We ran DFT (r2SCAN) on Na4Cu2I5Cl (space group C2/m) and found that its hole effective mass (harmonic mean over directions) is 1.064 m_0.
When AlPd$_{2}$Ba$_{2}$ (space group Fdd2) is calculated with PET-OMat-S (machine-learned potential), the VRH shear modulus G is 12.65 GPa, the E$_{VRH}$ is 34.23 GPa, the Poisson's ratio (Voigt–Reuss–Hill average) is 0.353, the isotropic aggregate V$_{P}$ is 3.023 km/s, the v$_{t}$ (polycrystal) is 1.440 km/s and the Debye characteristic temperature from elastic data is 158.8 K.
When Sc2InTe (space group R3m) is calculated with mBEEF, the ΔE$_{f}$ is -0.70 eV atom⁻¹.
In the lab, Ga3U (Pm-3m) shows an ordered moment of 0.7 μB (for U). When Ga$_{3}$U (space group Pm-3m) is calculated with HISS, the electronic DOS in a window of about ±0.4 eV centered on the Fermi energy is 0.276 states/eV per atom and the largest on-site spin moment is 2.407 μB.